First-principles data

* Ti-Mn-Cu-Be compound TiMnCuBe3 (R3m): r²SCAN mean atomic volume 10.7 Å^3/atom
* ordered Cs0.5K0.5AsO3 (C2): r²SCAN mean atomic volume 19.8 Å^3/atom
* YZnGe (yttrium zinc germanide) (P63/mmc): r²SCAN mean atomic volume 20.1 Å^3/atom
* WS2 (tungsten sulfide) (C2/m): GGA-PBE mean atomic volume 22.1 Å^3/atom; vs lab value: WS2 (R3m): volume = 17.74 Å³/atom (diffraction)
* B6S (R-3m): r²SCAN mean atomic volume 8.9 Å^3/atom
* NaCoCl3 (sodium cobalt chloride) (Cc): GGA-PBE mean atomic volume 30.3 Å^3/atom
* BaF2 (barium fluoride) (P-6): HSE mean atomic volume 19.8 Å^3/atom; vs lab value: BaF2 (Fm-3m): volume = 19.86 Å³/atom (diffraction)
* Cs2Zn3N2S (P-1): r²SCAN mean atomic volume 25.4 Å^3/atom
* Ba6V2W2O17 (barium vanadium tungsten oxide) (R-3m): r²SCAN mean atomic volume 15.0 Å^3/atom
* full-Heusler Ru2HfSn: GGA-PBE mean atomic volume 16.8 Å^3/atom
* LiRhGe (lithium rhodium germanide) (Pnma): r²SCAN mean atomic volume 15.6 Å^3/atom
* Mg-Ni-Al compound Mg6Ni7Al16 (Fm-3m): r²SCAN mean atomic volume 14.7 Å^3/atom
* LiPtGe (lithium platinum germanide) (P4/nmm): r²SCAN mean atomic volume 17.4 Å^3/atom
* LaPd3S4 (lanthanum palladium sulfide) (Pm-3n): GGA-PBE mean atomic volume 19.6 Å^3/atom
* Sc2O3 (scandium oxide) (R-3c): r²SCAN mean atomic volume 11.7 Å^3/atom; vs lab value: Sc2O3 (Ia-3): volume = 11.89 Å³/atom (296 K, diffraction)
* Na2BaAs2 (sodium barium arsenide) (I4/mmm): HSE mean atomic volume 27.1 Å^3/atom